First-principles data

Compound  Symmetry  Case  lab value  Functional  Remark  Volume [Å³/atom]
YScGa2O6  P-3m1  +1.5% biaxial strain in the (10-10) plane  -  DFT-PBEsol  -  11.8
Hg2K  Imma  -  volume = 30.55 Å³/atom (diffraction)  DFT-PBE  doubtful  34.4
InLi2Sn  P63/mmc  at 2 gigapascals  -  MACE-MPA-0 (machine-learned potential)  -  22.3
HfO2  Pca21  +0.75% biaxial strain in the (001) plane  unstrained HfO2 (P21/c): volume = 11.53 Å³/atom (diffraction)  DFT-PBE  -  11.4
α-NaFeO2-type HfN2Sr  -  -  -  DFT (LDA)  -  13.7
CN2VW2  Cm  +3% (010) biaxial strain  -  DFT-PBEsol  -  10.1
Al2BaO6Ti  R32  -  -  DFT-PBEsol  -  10.8
PtSTe  P3m1  -  -  vdW-DF-cx  -  20.7
Ag3AuGaIn3  Amm2  -  -  AM05  -  19.2
InN2Ti  C2/m  -0.5% axial strain in the [010] direction  -  MACE-MPA-0 (machine-learned potential)  -  11.4
TaSbO5  Cmcm  -  -  DFT-PBEsol  -  18.4
O2SeSnTi  Pmm2  -  -  optB88-vdW  doubtful: it relaxed to a cell whose proportions differ from the given one's by over 8%  18.4